| Compound | Space group | System | Functional | Remark | Result | expt. |
|---|---|---|---|---|---|---|
| ScBCO | - | two-dimensional (2D) nanosheet | DFT-HSE06 | doubtful | electron affinity 3.68 eV | - |
| hexagonal-diamond Ge | P63/mmc | +2.4% uniaxial strain along [11-20] | PET-OMat-S (machine-learned potential) | - | E_strain 3.969 meV atom⁻¹; uniaxial stress (tension positive) 2.259 GPa | - |
| perovskite KNiF3 | Pm-3m | - | PET-OMat-S (machine-learned potential) | - | atomic volume 13.5 Å³ per atom | - |
| WC-type vanadium(III) nitride | - | - | DFT (LDA) | doubtful: it includes the strain energy of another functional's geometry | enthalpy of formation -1.66 eV per atom | VN (face centred cubic, Fm-3m): formation enthalpy = -218 kJ/mol, or -1.13 eV/atom |
| HfSnO4 | Cmmm | +1% (001) biaxial strain, out-of-plane dimension fixed | GW (G0W0 from PBE) | - | theoretical VBM–CBM gap 3.74 eV | - |
| CuBiOTe | P4/nmm | -1% (001) biaxial strain | DFT-r2SCAN | - | atomic volume 19.4 Å³ per atom | - |
| SnSb2Se2Te2 | R-3m | +1.6% (0001) biaxial strain | DFT (LDA) | - | atomic volume 27.7 Å³ per atom | - |
| Zr2InC MAX phase | - | +1% (0001) biaxial strain | DFT-PBEsol | doubtful: the average over energy may be far from the value at the Fermi level itself, and can even change the other way | density of states within about 0.2 eV of the Fermi energy 0.289 states/eV per atom | - |
| ZrO2 | P42/nmc | - | PW91 | doubtful: it includes the strain energy of another functional's geometry | structural energy difference relative to the Pca21 form 12.57 meV atom⁻¹ | - |
| CoPtCu | P3m1 | - | PET-OMat-S (machine-learned potential) | - | atomic volume 13.1 Å³ per atom | - |
| Ni2NBr | P3m1 | - | AM05 | - | density of states within about 0.2 eV of the Fermi energy 0.976 states/eV per atom | - |
| Mo2SeTe3 | - | two-dimensional (2D) nanosheet, both in-plane lattice constants changed by +1.5% | optB86b-vdW | - | density of states within about 0.2 eV of the Fermi energy 0.318 states/eV per atom | - |
| NbSiC2 | P63mc | - | DFT (LDA) | - | c33 413.6 GPa; c44 43.93 GPa | - |
| CdZnSe2 | P3m1 | at 4 GPa | PW91 | - | theoretical smallest direct gap 0.905 eV | CdZnSe2 (alloy, F-43m) at ambient pressure: band gap = 2.1 eV (experimental value quoted from Adachi's 2009 compilation) |
| Mo3SnTe8 | - | two-dimensional (2D) nanosheet, both in-plane lattice constants changed by +2.4% | DFT (LDA) | doubtful | workfunction 4.79 eV | - |
| AgNbN2 | R-3m | constrained to the NaNbN2 lattice | PBE0@PBE | - | theoretical VBM–CBM gap 2.55 eV | - |